DFT results

crystal	symmetry	case	measured	functional	result
TaCr2N	Cmmm	-	-	DFT-r2SCAN	unit-cell edge length a 4.290 angstrom; lattice parameter b 7.531 angstrom; lattice constant c 2.865 angstrom; ρ 10.72 g/cm^3; nearest-neighbor distance averaged over all atoms 1.985 angstrom
RhPdCuAl	F-43m	+2% biaxial strain in the (111) plane	-	DFT-r2SCAN	unit-cell edge length a 6.010 angstrom; ρ 9.179 g/cm^3; nearest-neighbor distance averaged over all atoms 2.541 angstrom; shortest bond length from Cu to its first coordination sphere 2.553 angstrom; longest Cu–neighbour distance in the first coordination sphere 2.619 angstrom; strain perpendicular to the (111) plane -1.299 %
Hf2ZrSnSe8	P3m1	-	-	r2SCAN+D3(BJ)	unit-cell edge length a 3.778 angstrom; lattice constant c 24.84 angstrom; ρ 6.483 g/cm^3; nearest-neighbor distance averaged over all atoms 2.683 angstrom
ZnSiN2	P3m1	-	-	DFT-r2SCAN	unit-cell edge length a 3.045 angstrom; lattice constant c 5.221 angstrom; ρ 4.813 g/cm^3; nearest-neighbor distance averaged over all atoms 1.776 angstrom; shortest bond length from Zn to its first coordination sphere 1.942 angstrom; longest Zn–neighbour distance in the first coordination sphere 2.101 angstrom
TeS2	R-3m	-1% biaxial strain parallel to (0001)	-	HSE06+D3	unit-cell edge length a 3.733 angstrom; lattice constant c 18.59 angstrom; ρ 4.258 g/cm^3; nearest-neighbor distance averaged over all atoms 2.645 angstrom; shortest bond length from S to its first coordination sphere 2.645 angstrom; longest S–neighbour distance in the first coordination sphere 2.645 angstrom
ordered Mg0.25Cd0.75Te	Pmm2	-	-	DFT-HSE06	unit-cell edge length a 4.628 angstrom; lattice parameter b 9.248 angstrom; lattice constant c 6.530 angstrom; ρ 5.181 g/cm^3; nearest-neighbor distance averaged over all atoms 2.820 angstrom; shortest bond length from Te to its first coordination sphere 2.801 angstrom
SrCaAsI	R3m	-	-	DFT-r2SCAN	unit-cell edge length a 4.502 angstrom; lattice constant c 23.00 angstrom; ρ 4.066 g/cm^3; nearest-neighbor distance averaged over all atoms 3.103 angstrom
PbWO3	Pm-3m	-	-	DFT-r2SCAN	unit-cell edge length a 4.001 angstrom; ρ 11.38 g/cm^3; nearest-neighbor distance averaged over all atoms 2.166 angstrom
ScBiS3	R3c	-0.8% uniaxial strain parallel to [1-100]	-	DFT-HSE06	unit-cell edge length a 6.792 angstrom; lattice constant c 17.85 angstrom; ρ 4.864 g/cm^3; nearest-neighbor distance averaged over all atoms 2.588 angstrom; shortest bond length from Sc to its first coordination sphere 2.548 angstrom; longest Sc–neighbour distance in the first coordination sphere 2.630 angstrom
AgHg2GaS4	I-42m	+2% biaxial strain in the (001) plane	-	DFT-HSE06	unit-cell edge length a 5.968 angstrom; lattice constant c 10.81 angstrom; ρ 6.096 g/cm^3; nearest-neighbor distance averaged over all atoms 2.405 angstrom; shortest bond length from Hg to its first coordination sphere 2.567 angstrom; longest Hg–neighbour distance in the first coordination sphere 2.567 angstrom
InGa4P3As2	R3m	+1.5% uniaxial strain along [11-20]	-	DFT-HSE06	unit-cell edge length a 3.988 angstrom; lattice constant c 48.81 angstrom; ρ 4.672 g/cm^3; nearest-neighbor distance averaged over all atoms 2.401 angstrom; shortest bond length from In to its first coordination sphere 2.497 angstrom; longest In–neighbour distance in the first coordination sphere 2.633 angstrom
Pb3O4	Pbam	-1.5% biaxial strain in the (100) plane	unstrained Pb3O4 (minium, P42/mbc): density = 9.1 g/cm³	DFT-r2SCAN	unit-cell edge length a 7.008 angstrom; lattice parameter b 9.798 angstrom; lattice constant c 3.398 angstrom; ρ 9.759 g/cm^3; nearest-neighbor distance averaged over all atoms 2.216 angstrom; shortest bond length from O to its first coordination sphere 2.157 angstrom
BaY2O4	Fd-3m	-	-	DFT-r2SCAN	unit-cell edge length a 9.956 angstrom; ρ 5.103 g/cm^3; nearest-neighbor distance averaged over all atoms 2.332 angstrom; shortest bond length from O to its first coordination sphere 2.303 angstrom; longest O–neighbour distance in the first coordination sphere 2.510 angstrom
GaAl2N3	I4/mmm	-0.8% biaxial strain in the (001) plane	-	DFT-r2SCAN	unit-cell edge length a 2.877 angstrom; lattice constant c 12.41 angstrom; ρ 5.357 g/cm^3; nearest-neighbor distance averaged over all atoms 2.023 angstrom; shortest bond length from Ga to its first coordination sphere 2.034 angstrom; longest Ga–neighbour distance in the first coordination sphere 2.104 angstrom
InAlSb2	P-4m2	at 2 GPa	-	DFT-r2SCAN	unit-cell edge length a 4.447 angstrom; lattice constant c 6.281 angstrom; ρ 5.152 g/cm^3; nearest-neighbor distance averaged over all atoms 2.692 angstrom; shortest bond length from Sb to its first coordination sphere 2.661 angstrom; longest Sb–neighbour distance in the first coordination sphere 2.785 angstrom
Mg3Rh3Ge	R-3m	-	-	DFT-r2SCAN	unit-cell edge length a 8.457 angstrom; lattice constant c 5.410 angstrom; ρ 6.754 g/cm^3; nearest-neighbor distance averaged over all atoms 2.602 angstrom
moissanite-6H (SiC)	-	+3% biaxial strain parallel to (11-20)	SiC (6H, P63mc): density = 3.22 g/cm³ (ceramic, commercial pressure-densified, proprietary additives); unstrained SiC (α, P63mc): a = 3.082, c = 15.12 Å (298 K)	DFT-r2SCAN	unit-cell edge length a 3.142 angstrom; lattice constant c 15.56 angstrom; ρ 3.060 g/cm^3; nearest-neighbor distance averaged over all atoms 1.903 angstrom; shortest bond length from Si to its first coordination sphere 1.903 angstrom; longest Si–neighbour distance in the first coordination sphere 1.945 angstrom
Ti4Pt4GeSi3	I-42m	-	-	DFT-r2SCAN	unit-cell edge length a 5.887 angstrom; lattice constant c 11.77 angstrom; ρ 9.186 g/cm^3; nearest-neighbor distance averaged over all atoms 2.532 angstrom
HfCoNiSi3	R3m	+0.5% biaxial strain parallel to (0001)	-	DFT-r2SCAN	unit-cell edge length a 3.883 angstrom; lattice constant c 20.00 angstrom; ρ 7.255 g/cm^3; nearest-neighbor distance averaged over all atoms 2.348 angstrom; shortest bond length from Co to its first coordination sphere 2.333 angstrom; longest Co–neighbour distance in the first coordination sphere 2.546 angstrom
CaAuLi	Imm2	at 3 GPa	-	DFT-r2SCAN	unit-cell edge length a 4.411 angstrom; lattice parameter b 7.340 angstrom; lattice constant c 7.621 angstrom; ρ 6.567 g/cm^3; nearest-neighbor distance averaged over all atoms 2.750 angstrom; shortest bond length from Li to its first coordination sphere 2.575 angstrom
Sr2ZnPAs	Cmc21	-	-	DFT-r2SCAN	unit-cell edge length a 4.255 angstrom; lattice parameter b 16.22 angstrom; lattice constant c 7.610 angstrom; ρ 4.383 g/cm^3; nearest-neighbor distance averaged over all atoms 2.727 angstrom
Mg3N2	R-3c	at 8 GPa	Mg3N2 (Ia-3) at ambient pressure: density = 2.712 g/cm³ (298 K)	DFT-r2SCAN	unit-cell edge length a 5.289 angstrom; lattice constant c 13.91 angstrom; ρ 2.984 g/cm^3; nearest-neighbor distance averaged over all atoms 2.046 angstrom; shortest bond length from N to its first coordination sphere 2.046 angstrom; longest N–neighbour distance in the first coordination sphere 2.157 angstrom
SrAgBi	P63mc	-	-	DFT-PBEsol	unit-cell edge length a 4.884 angstrom; lattice constant c 8.198 angstrom; ρ 7.933 g/cm^3; nearest-neighbor distance averaged over all atoms 3.015 angstrom
C54 TiGe2	Fddd	-0.5% biaxial strain in the (001) plane	TiGe2 (Fddd): a = 8.618, b = 5.037, c = 8.796 Å (powder XRD, on the paper's own axes); unstrained TiGe2 (TiSi2 type, Fddd): density = 6.69 g/cm³ (X-ray)	DFT-r2SCAN	unit-cell edge length a 5.020 angstrom; lattice parameter b 8.582 angstrom; lattice constant c 8.752 angstrom; ρ 6.804 g/cm^3; nearest-neighbor distance averaged over all atoms 2.618 angstrom; shortest bond length from Ge to its first coordination sphere 2.618 angstrom